DFT results

LiZrRuBi (#216) was studied in DFT-PBEsol, where its mean atomic volume equals 17.1 Å³ per atom.
Ag2In2SeSTe2 (C2) was studied in MS-PBEl, where its mean atomic volume equals 30.3 Å³ per atom.
Sr3PbSe4 (#47) was studied in DFT (r2SCAN), where its mean atomic volume equals 30.6 Å³ per atom.
Within hybrid DFT (HSE06), ordered Hf0.25Zr0.75B (#8) is found to have a mean atomic volume of 13.3 Å³ per atom.
ordered In0.5Al0.5P (#160) was studied in DFT-PBEsol, where its mean atomic volume equals 22.8 Å³ per atom.
Within DFT (r2SCAN), BaSrBiTaO6 (#146) is found to have a mean atomic volume of 15.4 Å³ per atom.
ZnAl2Se4 (#111) (ε_[110] = +0.75%, uniaxial) was studied in PBEsol+U, where its mean atomic volume equals 23.5 Å³ per atom. When unstrained ZnAl2Se4 (I-4) is measured, the volume is 23.58 Å³/atom (diffraction).
In2Ga3Sb3As2 (R3m) was studied in MACE-MPA-0 (machine-learned potential), where its mean atomic volume equals 29.9 Å³ per atom.
Within PET-MAD-S 1.6 (machine-learned potential), B2 BaTe (pressure: 1.5 GPa) is found to have a mean atomic volume of 36.5 Å³ per atom. Experimentally, BaTe (Fm-3m) at ambient pressure has a volume of 42.62 Å³/atom (diffraction).
SrCaPt2Ge6 (Amm2) was studied in hybrid DFT (HSE06), where its mean atomic volume equals 20.2 Å³ per atom.
ordered CuAlSe0.5S0.5Te (#5) (ε_[010] = +1.5%, uniaxial) was studied in DFT-PBEsol, where its mean atomic volume equals 23.1 Å³ per atom.
BaZrPt (P4/nmm) was studied in optB88-vdW, where its mean atomic volume equals 28.7 Å³ per atom.
NaBiSe2 (#160) was studied in WC, where its mean atomic volume equals 27.0 Å³ per atom.
SrMgCdN2 (I4mm) was studied in HSE12s, where its mean atomic volume equals 17.3 Å³ per atom.
Ti2PtNiGe2 (#160) (ε_[0001] = -1%, uniaxial) was studied in DFT-PBEsol, where its mean atomic volume equals 15.9 Å³ per atom.
NbW2Pt3 (#123) was studied in r2SCAN+SOC, where its mean atomic volume equals 15.5 Å³ per atom.
cubic perovskite BaSiO3 was studied in DFT-PBEsol, where its mean atomic volume equals 10.9 Å³ per atom.
Ba2Au (I4/mmm) was studied in MACE-MPA-0 (machine-learned potential), where its mean atomic volume equals 42.7 Å³ per atom.
Within DFT (LDA), YZrAs2 (#166) is found to have a mean atomic volume of 21.1 Å³ per atom.
Within DFT (LDA), K2MnI5Br (#107) is found to have a mean atomic volume of 33.8 Å³ per atom.
Within DFT (r2SCAN), Nb2CdC (#194) is found to have a mean atomic volume of 15.8 Å³ per atom.
Within GAM, YScO2 (#166) is found to have a mean atomic volume of 17.1 Å³ per atom.
MgYAlPb2 (#156) was studied in r2SCAN+SOC, where its mean atomic volume equals 27.0 Å³ per atom.
Within DFT-PBEsol, Cd2Zn4S5Se (#160) is found to have a mean atomic volume of 21.5 Å³ per atom.
Within r2SCAN+SOC, BaSrAuGe (R3m) is found to have a mean atomic volume of 38.2 Å³ per atom.
Within DFT (LDA), ZnHg4S2Te3 (R3m) is found to have a mean atomic volume of 28.3 Å³ per atom.
Within r2SCAN+D3(BJ), Zn2SeTe (P-4m2) is found to have a mean atomic volume of 25.2 Å³ per atom.
Within DFT-PBEsol, B5N2SbPAs (#8) is found to have a mean atomic volume of 10.4 Å³ per atom.
Within MACE-MPA-0 (machine-learned potential), LiIBr2 (#194) is found to have a mean atomic volume of 31.0 Å³ per atom.
Within DFT-PBEsol, CsZnCdBO3Cl2 (R3) is found to have a mean atomic volume of 24.5 Å³ per atom.
MgTe (#160) was studied in PET-OMAD-S (machine-learned potential), where its mean atomic volume equals 33.3 Å³ per atom. Measurements on MgTe (P63mc) find a volume of 33.00 Å³/atom (diffraction).
Within DFT (r2SCAN), InAl3N3As (#6) is found to have a mean atomic volume of 14.1 Å³ per atom.